Computed values

GGA-PBEsol gives ordered W0.75Mo0.25O3 in P4mm (under biaxial strain of +1% in the (001) plane) (remark: doubtful) a strain energy of 3.718 meV per atom. MACE-MPA-0 (machine-learned potential) gives ordered In0.75Ga0.25As in R3m (under biaxial strain of +1.6% in the (0001) plane) a strain energy of 4.615 meV per atom and a mean in-plane stress σ∥ (positive = tensile) of 1.602 GPa. GGA-PBEsol gives CuZn7O8 in Amm2 (remark: doubtful) an electronic DOS in a window of about ±0.4 eV centered on the Fermi energy of 0.204 states/eV per atom and a spin polarisation near the Fermi level of -57.83 %. GGA-PBEsol predicts that rutile SnO2 (under +3.38% shear between [100] and [001]) has an average nearest-neighbor distance of 2.060 Å, a shortest center-to-vertex distance in the Sn coordination polyhedron of 2.060 Å and a maximum first-shell bond length around tin of 2.087 Å. GGA-PBE predicts that VWN2 in R-3m (under an applied pressure of 20 GPa) (remark: doubtful) has an electronic DOS in a window of about ±0.2 eV centered on the Fermi energy of 0.716 states/eV per atom and an average Fermi velocity of 3.854 10⁵ m/s. Experiment gives unstrained CoSi (P213) a highest zone-centre phonon of 420 cm⁻¹ (single crystal, infrared reflectivity). PET-OMat-S (machine-learned potential) predicts that B2 CoSi (under biaxial strain of +2.4% in the (111) plane) (remark: without LO-TO splitting) has a highest phonon wavenumber at q = 0 (without LO–TO splitting) of 308 1/cm. revPBE predicts that Sr2OCl2 in Cmmm (under an applied pressure of 6 GPa) (remark: doubtful) has a direction-averaged hole mass mh (harmonic mean) of 1.957 mₑ. Experiment gives unstrained Al2O3 (C2/m) a volume of 9.37 Å³/atom (diffraction). rigid-ion Morse (force field) gives θ-Al2O3 (under biaxial strain of +1.5% in the (001) plane) an atomic volume of 9.1 Å³ per atom.